Computed values

[LDA] ordered Si₂.₅Ge₀.₅N₄ (Cc, monoclinic): computed minimum vertical band gap = 4.324 eV
[GW (G0W0@PBE)] CSi2O6 (C2): computed minimum vertical band gap = 9.504 eV
[PBE+D4] ordered In₀.₅GaAl₀.₅O₃ (Cm, monoclinic), +1.6% equibiaxial strain in (001), other strain components zero: computed minimum vertical band gap = 1.445 eV
[GW (G0W0@PBEsol)] ordered Ge₀.₇₅Si₀.₂₅ (P3m1, trigonal): computed minimum vertical band gap = 0.805 eV
[MS2] tantalum oxide (Ta₂O₅) (Cmmm, orthorhombic), ε_[001] = +3%, uniaxial: computed minimum vertical band gap = 2.574 eV; vs experiment: unstrained Ta2O5 (Amm2): band gap = 4.0 eV (powder, diffuse reflectance)
[HSE06@PBE] calcium strontium tin fluoride (Ca₂SrSnF₈) (P4mm, tetragonal): computed minimum vertical band gap = 4.839 eV
[r2SCAN] Al₂TeO₆ (Cmmm, orthorhombic): computed minimum vertical band gap = 0.934 eV
[HSE06] zinc-blende Si₀.₅Ge₀.₅: computed minimum vertical band gap = 2.594 eV
[optB86b-vdW] Sc3AlN4 (R-3m): computed minimum vertical band gap = 1.488 eV
[PBEsol] cesium chloride (CsCl) (Pm3̄m, cubic), -1.5% biaxial strain parallel to (110): computed minimum vertical band gap = 5.037 eV; vs experiment: unstrained CsCl (CsCl type, Pm-3m): band gap = 8.3 eV (mostly low-temperature values)
[PBE0@PBE] indium aluminum oxide (InAlO₃) (R3c, rhombohedral), +3% biaxial strain parallel to (0001): computed minimum vertical band gap = 4.155 eV
[WC] ordered Hf₀.₅Zr₀.₅O₂ (P4̄m2, tetragonal): computed minimum vertical band gap = 4.275 eV